Computed values

Formula, Space group, System, experiment, Theory, Remark, Result
thortveitite-type Mg2As2O7, -, -, "density 3.982 g/cm³ (thortveitite type, directly measured density), a = 6.567, b = 8.524, c = 4.739 Å (X-ray diffraction, on the paper's own axes)", DFT (PBE), -, density 3.792 g/cm^3; mean nearest-neighbor separation 1.780 angstrom; a 6.641 angstrom; lattice parameter b 8.685 angstrom; c-axis lattice parameter 4.845 angstrom; β (conventional cell) 103.4 deg
Na2GeO2, "P212121, orthorhombic", on the lattice of Na2SnO2, -, DFT (PBEsol), -, K0 15 GPa
HfTi7Si8, "Fmmm, orthorhombic", +1% biaxial strain in the (100) plane, -, DFT (PBEsol), -, mean atomic volume 14.7 Å³/atom
AlBP2, "P3m1, trigonal", -, -, PET-MAD-S 1.6 (machine-learned potential), -, mean atomic volume 15.9 Å³/atom
NaPb2LaTi4O12, "P-42m, tetragonal", -, -, vdW-DF-C09, -, average electron effective mass 0.67 m_e
Zn4SSe2Te, "I-4, tetragonal", -, -, Stillinger-Weber (force field), without LO-TO splitting, top zone-centre optical mode 415 cm-1
ZrPtP2Br2, "Pm, monoclinic", on the lattice of ZrPtP2Cl2, -, PBE+D3(BJ), -, mean nearest-neighbor separation 2.480 angstrom; first-shell ⟨d⟩ at the Br site 2.657 angstrom
LiBaP, "P-6m2, hexagonal", -, -, MACE-MPA-0 (machine-learned potential), -, ΔEf -0.89 eV per atom
Mo4SSe7, "Pm, monoclinic", +2.4% uniaxial strain along [100], -, PBE+D3(BJ), -, hole effective mass mh* harmonically averaged over directions 0.839 m_e; strain energy 5.684 meV/atom; uniaxial stress (tension positive) 4.008 GPa
L12 Pt3Zn, Pm-3m, -, -, DFT (PBEsol), -, N(E) within ~0.2 eV of EF 0.914 states/eV per atom
NbNO, "I41md, tetragonal", "+3% biaxial strain in the (001) plane, other dimensions held", -, AM05, -, strain energy 38.17 meV/atom; avg. in-plane stress (+ = tension) 14.39 GPa
GaAlSb2, "P3m1, trigonal", -, -, r²SCAN+D4, -, theoretical smallest valence-to-conduction band gap at the same k-point 0.538 eV
zincblende BP, "F-43m, cubic", -1.5% biaxial strain in the (111) plane, -, GFN1-xTB (tight binding), -, strain energy 7.190 meV/atom; avg. in-plane stress (+ = tension) -6.614 GPa
In2Ga3Al3N8, "Pm, monoclinic", -, -, DFT (PBEsol), -, hole effective mass mh* harmonically averaged over directions 0.599 m_e
V3CrO8, "C2/m, monoclinic", +3% biaxial strain in the (100) plane, -, DFT (PBE), -, N(E) within ~0.4 eV of EF 0.484 states/eV per atom; spin polarisation in the vicinity of the Fermi level 91.13 %; highest spin magnetic moment among all atomic sites 2.565 μB; avg. in-plane stress (+ = tension) 8.797 GPa
InAl3AsBi3, Cm, +2.4% biaxial strain in the (001) plane, -, r2SCAN meta-GGA, -, longest Al–neighbour distance in the first coordination sphere 2.823 angstrom; out-of-plane strain ε⊥ for the (001) orientation -2.006 %
In2GaSb3N6, Cm, -, -, DFT (PBE), -, ΔEf 0.40 eV per atom
TaNbW2, P2/m, -, -, PET-OMat-S (machine-learned potential), -, mean atomic volume 17.1 Å³/atom
Ti2VMoSi8, "C222, orthorhombic", +2.25% shear strain between [100] and [001], -, DFT (PBEsol), -, theoretical band-gap energy 0.00 eV
WSe2, -, isolated sheet, -, HSE03, -, valence band maximum below the vacuum level 5.41 eV
w-BN, P63mc, +1% biaxial strain in the (0001) plane, unstrained BN (phase not stated): electronic permittivity 4.5 (optical dielectric constant), r2SCAN meta-GGA, -, lowest zone-centre optic mode frequency (negative when imaginary) 485.8 cm-1; direction-averaged optical dielectric constant 4.479
InGaN2, "Cm, monoclinic", -, "In0.5Ga0.5N (alloy, wurtzite, P63mc): band gap 1.75 eV (film, 295 K, optical absorption)", revPBE+D3(BJ), -, theoretical smallest valence-to-conduction band gap at the same k-point 0.569 eV
Pd3Ru3GeSi2, "P-6, hexagonal", -, -, MACE-MPA-0 (machine-learned potential), -, K0 186 GPa
Ag, Im-3m, -, Ag (Fm-3m): volume 16.87 Å³/atom (diffraction), DFT-LDA, -, mean atomic volume 16.3 Å³/atom
ThBi2, P4/nmm, at 4 GPa, -, DFT (PBEsol), -, lowest zone-centre optic mode frequency (negative when imaginary) 42.82 cm-1
wurtzite InAs, P63mc, -, "InAs (F-43m): Poisson's ratio 0.3, longitudinal speed of sound 4.28 km/s, transverse speed of sound 2.35 km/s; InAs (sphalerite, F-43m): Vickers hardness 3.3 GPa, Debye temperature 249 K", SevenNet-0 (machine-learned potential), -, c44 15.17 GPa; Poisson's ratio (Voigt–Reuss–Hill average) 0.320; Vickers hardness predicted by an empirical model 2.453 GPa; longitudinal wave speed cL in a polycrystal 3.400 km s⁻¹; transverse wave speed cT in a polycrystalline solid 1.748 km s⁻¹; θD^el 188.3 K
Cd3SeTe2, "I-4m2, tetragonal", -, -, DFT-LDA, -, VRH shear modulus G 15.44 GPa; modulus of elasticity (Hill average) 41.96 GPa; c11 75.77 GPa; c12 30.94 GPa; c13 43.41 GPa
HfZr2SnS8, "I-4, tetragonal", -, -, DFT-LDA, -, average electron effective mass 0.48 m_e
ZrHfN2, P4/mmm, -, -, r2SCAN meta-GGA, without LO-TO splitting, top zone-centre optical mode 514 cm-1
wurtzite GaSb, "P63mc, hexagonal", -0.5% uniaxial strain along [11-20], "GaSb (F-43m): highest zone-centre phonon 226 cm⁻¹ (by Raman scattering, on a bulk sample)", PW91, without LO-TO splitting, top zone-centre optical mode 217 cm-1
GeTi3O8, "P-4m2, tetragonal", -, -, DFT (PBE), -, density 4.114 g/cm^3; mean nearest-neighbor separation 1.930 angstrom; a 3.767 angstrom; c-axis lattice parameter 9.788 angstrom; mean bond length between the Ge site and its 6 nearest neighbours 1.923 angstrom
NiHgPb4, "I422, tetragonal", -, -, DFT (PBE), -, density 11.44 g/cm^3; mean nearest-neighbor separation 3.031 angstrom; a 7.538 angstrom; c-axis lattice parameter 5.558 angstrom; mean bond length between the Ni site and its 10 nearest neighbours 3.081 angstrom